- RuO2 (Pa-3): PBE0 unit cell dimension a 4.849 Å; vs experimental value: a = 4.859 Å (time-of-flight neutron powder diffraction)
- rutile-type IrO2: DFT-LDA unit cell dimension a 4.433 Å, unit-cell edge length c 3.136 Å; vs experimental value: a = 4.505, c = 3.159 Å (powder)
- beta-NiGa: revTPSS unit cell dimension a 2.868 Å; vs experimental value: a = 2.89 Å (CsCl type)
- alpha-GeSe: optB88-vdW unit cell dimension a 11.127 Å, b lattice parameter 3.892 Å, unit-cell edge length c 4.503 Å; vs experimental value: a = 10.79, b = 3.82, c = 4.38 Å (diffraction, on the paper's own axes)
- skutterudite RhSb3: revPBE+D3 unit cell dimension a 9.215 Å; vs experimental value: a = 9.229 Å
- tetragonal KN3: PBE+D3 unit cell dimension a 6.112 Å, unit-cell edge length c 7.059 Å; vs experimental value: a = 6.106, c = 7.07 Å
- β-Ge3N4: GGA-PBE unit cell dimension a 8.130 Å, unit-cell edge length c 3.114 Å; vs experimental value: a = 8.028, c = 3.077 Å (β)
- KAg2SbS3 (P-1): HSEsol unit cell dimension a 6.726 Å, b lattice parameter 9.310 Å, unit-cell edge length c 10.886 Å, angle between the b and c axes 91.22 degrees, lattice angle β 92.77 degrees, lattice angle γ 90.26 degrees
- C15 NdIr2: MS2 unit cell dimension a 7.578 Å; vs experimental value: a = 7.605 Å (C15 Cu2Mg type)
- Th7Rh3 (P63mc): r2SCAN+D4 unit cell dimension a 9.957 Å, unit-cell edge length c 6.276 Å; vs experimental value: a = 10.02 Å (D10_2)
- ReB4 (P63/mmc): PBE+D3 unit cell dimension a 2.910 Å, unit-cell edge length c 10.779 Å; vs experimental value: a = 2.93, c = 10.815 Å (hexagonal, puckered boron layers linked by B2 dumbbells, 300 K, synchrotron powder XRD)
- Na2In2SiS6 (Cc): HSE06 hybrid DFT unit cell dimension a 12.045 Å, b lattice parameter 7.972 Å, unit-cell edge length c 12.354 Å, lattice angle β 108.09 degrees
- Co2TiSi (Fm-3m): AM05 unit cell dimension a 5.672 Å; vs experimental value: a = 5.743 Å
- orthorhombic BaI2: r2SCAN-L unit cell dimension a 8.939 Å, b lattice parameter 5.340 Å, unit-cell edge length c 10.738 Å; vs experimental value: a = 8.922, b = 5.304, c = 10.695 Å (diffraction, on the paper's own axes)
- BiMg2VO6 (Pnma): BLYP unit cell dimension a 12.650 Å, b lattice parameter 5.554 Å, unit-cell edge length c 8.045 Å
- Ba2BiInS5 (Cmc21): SCAN unit cell dimension a 4.184 Å, b lattice parameter 18.516 Å, unit-cell edge length c 12.837 Å; vs experimental value: a = 4.253, b = 18.252, c = 12.685 Å (293 K, diffraction, on the paper's own axes)